Calculated properties

With PET-OMat-S (machine-learned potential), we obtain for Zn$_{2}$Pt$_{3}$ (R$\bar{3}$m) (remark: without LO-TO splitting) a maximum zone-center phonon frequency (no LO-TO splitting) of 215 cm^-1.
With SevenNet-l3i5 (machine-learned potential), we obtain for Pd$_{2}$NiGe$_{4}$ (R$\bar{3}$m) (remark: without LO-TO splitting) a maximum zone-center phonon frequency (no LO-TO splitting) of 254 cm^-1.
With HSE06+D3, we obtain for C$_{2}$H$_{6}$N$_{4}$Se$_{2}$ (P2$_{1}$/c) (at 4.5 GPa) (remark: without LO-TO splitting) a maximum zone-center phonon frequency (no LO-TO splitting) of 3443 cm^-1.
Calculations on NaNCO (R3m) (at 12 GPa) with LDA (remark: without LO-TO splitting) yield a maximum zone-center phonon frequency (no LO-TO splitting) of 2393 cm^-1.
With PET-OMat-S (machine-learned potential), we obtain for V$_{5}$CuSi$_{2}$ (P$\bar{4}$m2) (remark: without LO-TO splitting) a maximum zone-center phonon frequency (no LO-TO splitting) of 369 cm^-1.
With EAM (force field), we obtain for B2 WMo (Pm-3m) (+2% biaxial strain in the (001) plane, other dimensions held) (remark: without LO-TO splitting) a maximum zone-center phonon frequency (no LO-TO splitting) of 181 cm^-1.
Calculations on Ca$_{8}$Zn$_{6}$CdSn (Cmmm) with PET-OMat-S (machine-learned potential) (remark: without LO-TO splitting) yield a maximum zone-center phonon frequency (no LO-TO splitting) of 186 cm^-1.
With PET-MAD-S 1.6+D3(BJ) (machine-learned potential), we obtain for AgCd$_{2}$GaS$_{4}$ (I$\bar{4}$2m) (remark: without LO-TO splitting) a maximum zone-center phonon frequency (no LO-TO splitting) of 343 cm^-1.
Calculations on orthorhombic SnNbSi₆C₄Ge₄ (Amm2, orthorhombic) with PET-OMAD-S (machine-learned potential) (remark: without LO-TO splitting) yield a maximum zone-center phonon frequency (no LO-TO splitting) of 780 cm^-1.
With PBEsol, we obtain for Pt$_{12}$AlSi$_{3}$ (P4/mmm) (remark: without LO-TO splitting) a maximum zone-center phonon frequency (no LO-TO splitting) of 269 cm^-1.
Calculations on Ba2CuH6 (I4/mmm) with SevenNet-0 (machine-learned potential) (remark: without LO-TO splitting) yield a maximum zone-center phonon frequency (no LO-TO splitting) of 1367 cm^-1.
Calculations on BaSr$_{2}$Ti$_{3}$O$_{9}$ (P4/mmm) with PBEsol (remark: without LO-TO splitting) yield a maximum zone-center phonon frequency (no LO-TO splitting) of 766 cm^-1.
Calculations on Cu$_{6}$MoO$_{8}$ (Pm$\bar{3}$) with SevenNet-0 (machine-learned potential) (remark: without LO-TO splitting) yield a maximum zone-center phonon frequency (no LO-TO splitting) of 456 cm^-1.
Calculations on HfZrAg (I4mm) with r2SCAN (remark: without LO-TO splitting) yield a maximum zone-center phonon frequency (no LO-TO splitting) of 190 cm^-1.
Calculations on C16H22Br6F2N2Si (P-1) with SevenNet-l3i5+D3(BJ) (machine-learned potential) (remark: without LO-TO splitting) yield a maximum zone-center phonon frequency (no LO-TO splitting) of 3188 cm^-1.
With PET-OMat-S (machine-learned potential), we obtain for V2In2C (P63/mmc) (remark: without LO-TO splitting) a maximum zone-center phonon frequency (no LO-TO splitting) of 648 cm^-1.
With SevenNet-l3i5 (machine-learned potential), we obtain for HfZr2Pt4As4 (Pm) (remark: without LO-TO splitting) a maximum zone-center phonon frequency (no LO-TO splitting) of 250 cm^-1.
With LDA, we obtain for Hf$_{2}$Sn (P6$_{3}$/mmc) (remark: without LO-TO splitting) a maximum zone-center phonon frequency (no LO-TO splitting) of 190 cm^-1.
Calculations on LiAgB$_{2}$S$_{4}$ (I$\bar{4}$) with PET-MAD-S 1.6 (machine-learned potential) (remark: without LO-TO splitting) yield a maximum zone-center phonon frequency (no LO-TO splitting) of 656 cm^-1.
With MACE-MPA-0 (machine-learned potential), we obtain for CdHfF6 (R-3) (remark: without LO-TO splitting) a maximum zone-center phonon frequency (no LO-TO splitting) of 614 cm^-1.
With PET-OMat-S (machine-learned potential), we obtain for YCuSTe (R-3m) (remark: without LO-TO splitting) a maximum zone-center phonon frequency (no LO-TO splitting) of 288 cm^-1.
Calculations on Tl$_{2}$ZnSnSe$_{4}$ (I$\bar{4}$2m) with SevenNet-0 (machine-learned potential) (remark: without LO-TO splitting) yield a maximum zone-center phonon frequency (no LO-TO splitting) of 216 cm^-1.
Calculations on In$_{4}$PAsBiSb (Pm) with PET-MAD-S 1.6 (machine-learned potential) (remark: without LO-TO splitting) yield a maximum zone-center phonon frequency (no LO-TO splitting) of 298 cm^-1.
With HSE06+D3, we obtain for Cl (Cmce) (at 3 GPa) (remark: without LO-TO splitting) a maximum zone-center phonon frequency (no LO-TO splitting) of 551 cm^-1. Measurements on Cl (Cmce) at ambient pressure find a highest zone-centre phonon of 539 cm⁻¹ (Raman spectroscopy).